First-principles data

FeAsS (P21/c) / optB88-vdW / calculated bandgap energy 0.8 eV [experiment: band gap 0.78 eV]
Al6PAs2Sb3 (P3m1, trigonal), +0.75% biaxial strain in the (0001) plane / PBE0 / calculated bandgap energy 1.8 eV
ordered Cd0.25Zn0.75S0.5Te0.5 (Cmm2, orthorhombic), P2 order / PBE0@PBE / calculated bandgap energy 2.3 eV
yttrium indium gallium nitride (YIn2GaN4) (I4/mmm, tetragonal), on the lattice of YSc2GaN4 / HSE06 / calculated bandgap energy 1.3 eV
titanium dioxide (P3221, trigonal) / r²SCAN / calculated bandgap energy 3.9 eV [experiment: TiO2 (phase not stated): band gap 3.0 eV (298 K)]
gallium bromide (Ga4Br7) (R-3m, rhombohedral), +0.75% biaxial strain in the (0001) plane / LDA / calculated bandgap energy 2.0 eV
ordered InTe0.25Se0.625S0.125, sheet / HSE06@PBE / calculated bandgap energy 2.2 eV
cubic perovskite lanthanum aluminate, +3% uniaxial strain along [110], other dimensions held / GW (G0W0@PBE) / calculated bandgap energy 4.4 eV [experiment: unstrained LaAlO3 (perovskite): band gap 5.6 eV (d-state bandgap)]
In2Al2As2SbP (P1), P1 order with 67% unlike pairs / HSE06@PBE / calculated bandgap energy 1.2 eV
ruthenium cobalt nickel silicide (RuCo3NiSi10) (Cm, monoclinic), at 8 GPa / r²SCAN+rVV10 / calculated bandgap energy 0.0 eV
tungsten ruthenium iridium oxide (WRuIr2O8) (Cmmm, orthorhombic) / LDA / calculated bandgap energy 0.0 eV
paraelectric lithium tantalate, +2% uniaxial strain along [0001], other dimensions held / r²SCAN / calculated bandgap energy 3.7 eV [experiment: unstrained LiTaO3 (near-stoichiometric ferroelectric LiTaO3, R3c): optical gap 4.7 eV (UV-visible-NIR absorption)]
potassium bismuth telluride (KBiTe2) (R-3m, rhombohedral) / PBEsol0 / calculated bandgap energy 2.2 eV
NbCo2 intermetallic (Fd-3m, cubic), -0.5% biaxial strain in the (111) plane / PBEsol / calculated bandgap energy 0.0 eV [experiment: unstrained NbCo2 (MgCu2 type, Fd-3m): band gap 0 eV (a metal, no gap)]
rubidium lanthanum titanium oxide (RbLaTiO4) (I4mm, tetragonal), -0.8% biaxial strain in the (100) plane / PBEsol / calculated bandgap energy 2.5 eV
spinel cadmium indate (Fd-3m, cubic) / HSE06@PBE / calculated bandgap energy 2.3 eV
TiSn2S3Se3 (P3m1), at 0.5 GPa / rev-vdW-DF2 / calculated bandgap energy 0.0 eV
silver niobate (Pm-3m, cubic) / r²SCAN / calculated bandgap energy 1.8 eV [experiment: AgNbO3 (phase not stated): band gap 2.8 eV (approximate)]
sodium chromium oxide (Na2CrO2) (Immm, orthorhombic) / PBE / calculated bandgap energy 0.0 eV
indium barium hydride (InBaH3) (Pm-3m, cubic) / PBE / calculated bandgap energy 0.0 eV
ordered Hf0.25Zr0.5Ti0.25O2 (I-4, tetragonal), +2% uniaxial strain along [110] / GW (G0W0@PBEsol) / calculated bandgap energy 5.3 eV
6H-cadmium iodide (P-3m1, trigonal), -3% biaxial strain in the (0001) plane / LDA / calculated bandgap energy 1.8 eV [experiment: unstrained CdI2 (hexagonal): band gap 3.47 eV]
LiAlS2 (P3m1), -1.5% biaxial strain in the (0001) plane / HSE06 / calculated bandgap energy 2.8 eV
gallium aluminum nitride (Ga5AlN6) (P31m, trigonal), +0.75% biaxial strain in the (0001) plane / HSE06@PBE / calculated bandgap energy 3.2 eV